With r2SCAN+rVV10, we obtain for V2Cr3 [I4/mmm] a density of states within about 0.4 eV of the Fermi level of 0.749 states/eV per atom.
Calculations on niobium rhodium tin antimonide (Nb4Rh4Sn3Sb) [P-43m, cubic] (biaxially strained by -0.5% in the (111) plane) with GGA-PBEsol yield a density of states within about 0.4 eV of the Fermi level of 0.849 states/eV per atom, an energy relative to the unstrained cell of 0.781 meV/atom and a mean in-plane stress, positive in tension of -1.329 GPa.
Calculations on CrCu2FePd2Pt2 [C222, orthorhombic] with HSE06 hybrid DFT (remark: not the ground state) yield a density of states within about 0.4 eV of the Fermi level of 0.307 states/eV per atom, a spin polarisation near the Fermi level of -3.37 %, a largest spin moment on one atom of 3.790 μB and an energy of mixing from FePtPdCu and CrPtPdCu in the I-4m2 structure of 4.549 meV/atom.
Calculations on aluminum indium phosphide (AlIn5P6) [P-31m, trigonal] with GGA-PBEsol yield a density of states within about 0.4 eV of the Fermi level of 0.355 states/eV per atom, a shear modulus (Hill average) of 29.90 GPa, a Young's modulus (Hill average) of 80.35 GPa, a highest zone-centre vibration of the computed cell of 273.5 cm⁻¹, a Poisson's ratio (Hill average) of 0.344 and a longitudinal speed of sound in a polycrystal of 4.790 km/s.
With GGA-PBEsol, we obtain for Ag3Au5 intermetallic [Amm2, orthorhombic] a density of states within about 0.4 eV of the Fermi level of 0.290 states/eV per atom, a shear modulus (Hill average) of 38.39 GPa, a Young's modulus (Hill average) of 106.2 GPa, a highest zone-centre vibration of the computed cell of 170.5 cm⁻¹, an energy of mixing from Au and Ag in the P63/mmc structure of -51.14 meV/atom and a Poisson's ratio (Hill average) of 0.383.
Calculations on tetragonal BFe2 with WC yield a density of states within about 0.4 eV of the Fermi level of 0.829 states/eV per atom, a spin polarisation near the Fermi level of -14.66 % and a largest spin moment on one atom of 1.895 μB. Experimentally, it has an ordered moment of 1.9 μB (tetragonal CuAl2-type, for Fe).
Calculations on tungsten indium oxide (WInO4) [P2_1/c, monoclinic] with r2SCAN-L yield a density of states within about 0.4 eV of the Fermi level of 0.413 states/eV per atom.
With r2SCAN meta-GGA, we obtain for Mg6IrRh2Cu3 intermetallic [C2/m, monoclinic] (under 6 GPa) a density of states within about 0.4 eV of the Fermi level of 0.306 states/eV per atom.
With r2SCAN meta-GGA, we obtain for barium strontium lanthanum oxide (Ba2SrLaO4) [C2/m, monoclinic] a density of states within about 0.4 eV of the Fermi level of 0.231 states/eV per atom, a highest zone-centre vibration of the computed cell of 372.0 cm⁻¹ and an energy of mixing from Ba3LaO4 and Sr3LaO4 in the C2/m structure of -9.919 meV/atom.
With r2SCAN meta-GGA, we obtain for niobium rhenium molybdenum selenide (NbReMo2Se8) [Pmm2, orthorhombic] a density of states within about 0.4 eV of the Fermi level of 0.399 states/eV per atom.
Calculations on hcp Sc with TPSS yield a density of states within about 0.4 eV of the Fermi level of 1.706 states/eV per atom.
With HSE06 hybrid DFT, we obtain for 1T-Se2V a density of states within about 0.4 eV of the Fermi level of 0.339 states/eV per atom, a spin polarisation near the Fermi level of 83.13 % and a largest spin moment on one atom of 1.317 μB.
With r2SCAN meta-GGA, we obtain for Cu2GeS3 [Imm2, orthorhombic] a density of states within about 0.4 eV of the Fermi level of 0.111 states/eV per atom.
Calculations on SrCa2As2P [Amm2] with GGA-PBEsol yield a density of states within about 0.4 eV of the Fermi level of 0.099 states/eV per atom, a shear modulus (Hill average) of 29.69 GPa, a Young's modulus (Hill average) of 74.34 GPa, a highest zone-centre vibration of the computed cell of 368.4 cm⁻¹, an energy of mixing from Ca3As2P and Sr3As2P in the P-62m structure of 11.95 meV/atom and a Poisson's ratio (Hill average) of 0.252.
Calculations on PSSc2 [P4/mmm, tetragonal] with HSE06 hybrid DFT yield a density of states within about 0.4 eV of the Fermi level of 0.274 states/eV per atom.
With GGA-PBEsol, we obtain for η-AuSn4 [Ccce, orthorhombic] a density of states within about 0.4 eV of the Fermi level of 0.431 states/eV per atom.